HSE06@PBE run on alpha-LiAlO2 [R-3m], +2% biaxial strain in the (0001) plane, other dimensions held finished: calculated smallest valence-to-conduction band gap at the same k-point = 7.549 eV
PBE0@PBE run on FeSi-type RuGe, under 3 GPa (remark: doubtful: the step to a band edge, which was taken from another method's bands, may not hold here) finished: calculated smallest valence-to-conduction band gap at the same k-point = 0.877 eV; vs experiment: RuGe (B20 cubic, P213) at ambient pressure: band gap 0.15 eV (ceramic, electrical resistivity)
PBE0@PBE run on Cs3BrI2 [C2/m] finished: calculated smallest valence-to-conduction band gap at the same k-point = 5.789 eV
HSE06@PBE run on calcite-type GaBO3 [R-3c], +3% biaxial strain in the (10-10) plane, other dimensions held finished: calculated smallest valence-to-conduction band gap at the same k-point = 5.310 eV
PBE0 run on InGa3As4 [P-4m2] finished: calculated smallest valence-to-conduction band gap at the same k-point = 1.689 eV; vs experiment: In0.25Ga0.75As (alloy, F-43m): band gap 1.18 eV (film, strained on GaAs, optical measurement)
r²SCAN run on Pb2SnTiO6 [Pmm2] finished: calculated smallest valence-to-conduction band gap at the same k-point = 2.365 eV
GGA-PBEsol run on In3SbSe3Te3 [Cm], on the lattice of Bi3SbSe3Te3 finished: calculated smallest valence-to-conduction band gap at the same k-point = 0.575 eV
GGA-PBEsol run on NaHS [P2_1/m] finished: calculated smallest valence-to-conduction band gap at the same k-point = 3.140 eV